Calculated properties

- hexagonal Be1 Ni1 Si1 (P-62m, #189): r²SCAN computed VBM–CBM gap 0.00 eV
- monoclinic Si3 Sr3 Y2 (C2/c, #15): r²SCAN computed VBM–CBM gap 0.00 eV
- monoclinic Cd3 Na2 S6 (C2, #5): HSE computed VBM–CBM gap 1.66 eV
- monoclinic Fe6 Ga1 In7 O21 (Pm, #6): r2SCAN+U computed VBM–CBM gap 1.98 eV
- orthorhombic Ca1 Hg1 Sn1 (Pnma, #62): r2SCAN+rVV10 computed VBM–CBM gap 0.00 eV
- MoFe3Al6Si2 (P4/nmm): GGA-PBEsol computed VBM–CBM gap 0.00 eV
- monoclinic Fe6 Mn1 O32 P8 (Pm, #6): r2SCAN+U computed VBM–CBM gap 0.00 eV
- monoclinic Mo1 O8 V2 (P21/m, #11): HSE computed VBM–CBM gap 3.09 eV
- monoclinic Fe1 La2 S4 (P21/m, #11): HSE06+D3 computed VBM–CBM gap 1.31 eV
- cubic O7 Sc2 Tc2 (Fd-3m, #227): HSE computed VBM–CBM gap 2.66 eV
- tetragonal C1 Te1 Ti3 (I4/mcm, #140): r2SCAN+rVV10 computed VBM–CBM gap 0.00 eV
- tetragonal Co2 N3 Nb1 Sr1 (P4/nmm, #129): r²SCAN computed VBM–CBM gap 0.00 eV
- tetragonal ordered ZnTe0.5Se0.5 (P-4m2, #115): G0W0 with spin-orbit coupling computed VBM–CBM gap 2.06 eV [measured: ZnTe0.5Se0.5 (alloy, F-43m): band gap = 2.3 eV]
- BCT-ZnO: HSE computed VBM–CBM gap 2.56 eV [measured: ZnO (P63mc): band gap = 3.37 eV (powder, 10 K, photoluminescence)]
- ZnSi2O5 (P21): r2SCAN+rVV10 computed VBM–CBM gap 3.89 eV
- monoclinic C2 Ca2 O6 (C2/m, #12): r²SCAN computed VBM–CBM gap 2.42 eV
- NiW2O7 (P21): r2SCAN+U+rVV10 computed VBM–CBM gap 2.03 eV
- orthorhombic Ca1 Cu1 O2 (Cmcm, #63): r2SCAN+U computed VBM–CBM gap 1.94 eV [measured: Ca1 Cu1 O2 (P4/mmm): band gap = 1.5 eV]
- Mn3SiO8 (Immm): r2SCAN+U computed VBM–CBM gap 1.11 eV
- rhombohedral As4 F9 In3 (R-3m, #166): HSE computed VBM–CBM gap 0.74 eV
- trigonal Ba1 O2 Zn1 (P3121, #152): r²SCAN computed VBM–CBM gap 2.86 eV
- BiOF (I-4): r²SCAN computed VBM–CBM gap 3.69 eV [measured: BiOF (P4/nmm): band gap = 3.4 eV]
- Sr2Ca2MnTiGe2O12 (P1): HSE computed VBM–CBM gap 2.95 eV
- trigonal Li1 Mg1 Na1 Te2 (P3m1, #156): HSE computed VBM–CBM gap 2.79 eV
- tetragonal Cl1 Cr1 S1 (I41/a, #88): HSE computed VBM–CBM gap 1.86 eV
- tetragonal As1 Fe1 Ni1 (P4/nmm, #129): r²SCAN computed VBM–CBM gap 0.00 eV
- tetragonal Fe4 Nb4 P4 Ta1 (I4/m, #87): r²SCAN computed VBM–CBM gap 0.00 eV
- rhombohedral Fe15 O24 Sc1 (R-3, #148): r2SCAN+U computed VBM–CBM gap 2.15 eV
- tetragonal Cr1 Ge1 Mo1 O6 (P-421m, #113): r2SCAN+U computed VBM–CBM gap 1.18 eV
- monoclinic Ge1 Pd1 S3 (C2/m, #12), non-spin-polarized: r2SCAN+rVV10 computed VBM–CBM gap 1.33 eV
- triclinic Ba2 Hf1 Nb1 Te6 (P1, #1): r²SCAN computed VBM–CBM gap 0.00 eV
- rhombohedral Be1 F23 H6 Li6 O3 V3 (R3, #146): HSE computed VBM–CBM gap 5.62 eV